First-principles data

Formula & Space group & Functional & Cell volume per atom [Å³/atom] & experiment \\
\hline
C₅H₄CuN₃O & Pnma, orthorhombic & r²SCAN+rVV10 & 10.4 & volume = 11.05 Å³/atom (295 K, diffraction) \\
FeNi3 & P-6m2 & r²SCAN & 10.8 & FeNi3 (Pm-3m): volume = 11.14 Å³/atom (diffraction) \\
Y2Ru12Si7 & P-6 & r²SCAN & 14.7 & - \\
ScCoCa₂O₆ & P2₁/c, monoclinic & r²SCAN+U & 11.1 & - \\
InY₂La & Imm2, orthorhombic & r²SCAN & 31.4 & - \\
CoNi & P-6m2 & r²SCAN & 10.6 & - \\
Rh₂La₂Sr & C2/m, monoclinic & r²SCAN & 31.1 & - \\
TaNaSiO₅ & C2/c, monoclinic & r²SCAN & 12.2 & - \\